First-principles data

| Compound | Space group | System | Functional | Volume [Å³/atom] | experimental value |
|---|---|---|---|---|---|
| 3R-WS2 | R3m | - | DFT-LDA | 16.8 | volume 17.74 Å³/atom (diffraction) |
| orthorhombic Ru2NiPt8Au | Pmm2, no. 25 | 2 + 2 superlattice | PET-OMat-S (machine-learned potential) | 15.2 | - |
| Gd2Ir3Rh3C2 | R-3m | 1 + 1 superlattice | GGA-PBEsol | 14.4 | - |
| rhombohedral CsLaS2 | R-3m, no. 166 | - | GGA-PBEsol | 31.5 | - |